We ran PBE+D4 on tetragonal Sr2CdAlBi4 [I-4m2, tetragonal] (biaxially strained by -4.5% in the (001) plane) and found that its computed band gap is 0.0 eV.

We ran r2SCAN on orthorhombic TiWO5 [Pmn2_1, orthorhombic] and found that its computed band gap is 1.3 eV.

When hexagonal In2GaAlO6 [P-6m2, hexagonal] ((11-20) in-plane biaxial strain of +2%, no out-of-plane cell relaxation) is calculated with HSE06@PBE, the computed band gap is 3.1 eV.

When cubic perovskite cesium lead chloride is calculated with HSE06@PBE, the computed band gap is 2.9 eV.

When monoclinic Y2ScGaN4 [Cm, monoclinic] (using the Y2ScInN4 cell parameters) is calculated with HSEsol (remark: doubtful: a control may not isolate what it is meant to, or may not be quite as described), the computed band gap is 1.9 eV.

When K5CuSb2 [R-3m] (-1.2% biaxial strain in the (0001) plane) is calculated with PBEsol, the computed band gap is 0.9 eV.

We ran GLLB-SC on tetragonal thallium gallium disulfide [I4/mcm, tetragonal] (using the TlGaSe2 cell parameters) and found that its computed band gap is 2.2 eV. When unstrained TlGaS2 (monoclinic layered, C2/c) is measured, the band gap is 2.55 eV (10 K).

We ran PW91 on cubic lead metastannate [Pm-3m, cubic] (P = 10 GPa) and found that its computed band gap is 1.9 eV. Measurements on PbSnO3 (Fd-3m) at ambient pressure find a band gap of 2.8 eV (powder, UV-vis diffuse reflectance).

We ran LDA (VWN) on an ultrathin sheet of AsSbSTe2 (biaxial strain ε∥ = -1%) and found that its computed band gap is 0.8 eV.

We ran PBE on rock salt silver chloride [Fm-3m, cubic] ([110]–[001] shear strain: +1.12%) and found that its computed band gap is 0.9 eV. Experimentally, unstrained AgCl (Fm-3m) has a band gap of 3.0 eV.

We ran B3LYP+D3(BJ) on monoclinic hafnium silicate [P2_1, monoclinic] (biaxially strained by -1% in the (001) plane) and found that its computed band gap is 6.6 eV. As measured, unstrained HfSiO4 (amorphous) has a band gap of 6.0 eV.

We ran GW (G₀W₀@PBEsol) on tetragonal SrFCl [P4/nmm, tetragonal] (using the BaFCl cell parameters) and found that its computed band gap is 7.9 eV.

We ran HSEsol on triclinic Ag2In2SeTe3 [P1, triclinic] and found that its computed band gap is 0.8 eV.

We ran HSE06 on trigonal In2Ga3AlSb6 [P3m1, trigonal] ([1-100]–[11-20] shear strain: +1.5%) (remark: doubtful: the step to a band edge, which was taken from another method's bands, may not hold here) and found that its computed band gap is 0.0 eV.

We ran GLLB-SC on Al2Se3 [R3] (+2.25% biaxial strain in the (0001) plane) and found that its computed band gap is 2.5 eV. Experiment gives unstrained Al2Se3 (wurtzite, P63mc) a band gap of 3.1 eV (298 K).

We ran r2SCAN on tetragonal TiSnS4 [I-4, tetragonal] (ε_[001] = -1.5%, uniaxial) and found that its computed band gap is 1.3 eV.

We ran HSE06@PBE on RbAgAu6S4 [Cm] (on the lattice of RbKAu6S4) and found that its computed band gap is 1.1 eV.

When Rb5SeCl3 [P-62m] is calculated with PBE+D3(BJ), the computed band gap is 0.7 eV.

When orthorhombic LaMnSi2 [Cmcm, orthorhombic] is calculated with PBE, the computed band gap is 0.0 eV.

We ran PBEsol on rhombohedral ordered Hg0.2Zn0.8S [R3m, rhombohedral] and found that its computed band gap is 0.9 eV.

We ran HSE06 on tetragonal SrAl2TiO6 [I-42m, tetragonal] and found that its computed band gap is 2.8 eV.

When rhombohedral ordered Ge0.75Sn0.25 [R3m, rhombohedral] is calculated with r2SCAN, the computed band gap is 0.0 eV.

We ran r2SCAN on tetragonal ZIS [I-4, tetragonal] and found that its computed band gap is 2.1 eV. In experiments on ZnIn2S4 (phase not stated), the band gap is 2.3 eV.

When tetragonal Sr6CN2Te [P4/mmm, tetragonal] (P = 1.5 GPa) is calculated with PBE (remark: doubtful: the gap is so narrow that the bands may be crossed or inverted), the computed band gap is 0.1 eV.